Calculated properties

compound	symmetry	case	experiment	method	computed energy band gap [eV]
Ti5AlSb2	I4/mcm, #140	-	-	vdW-DF-cx	0.00
La3ZnIn2	P-3m1	(11-20) surface, 8.1 Å film	-	N12	0.00
NbW2Mo4	I4mm, #107	(100) surface, thickness t = 7.9 Å	-	HISS	0.00
Ag2GeS3	Imm2, #44	-	Ag2GeS3 (Cmc21): band gap = 1.98 eV (optical absorption edge)	hybrid DFT (HSE06)	0.92
IrCu3	R-3m, #166	(11-20) surface, thickness t = 3.9 Å	-	hybrid DFT (HSE06)	0.00
Ir4Cu	I4/m, #87	-	-	r²SCAN+SOC	0.00
In2PAs	P-6m2	(11-20) surface, 3.9 Å film	-	DFT-PBEsol	0.00
Au3Sb2	-	(0001)-oriented film, ca. 8 Å thick, outermost gold exchanged for copper	-	hybrid DFT (HSE06)	0.00
Hf4BiAsP2	P-6m2, #187	(11-20) surface, thickness t = 7.5 Å	-	HISS	0.00
FeCo3Pd2	P-3m1, #164	-	-	hybrid DFT (HSE06)	0.00
Zn2SnGeAs4	C2, #5	-	-	DFT (r2SCAN)	0.46
Ca6CuPdGa6Sn4	P-62m	-	-	SCAN	0.00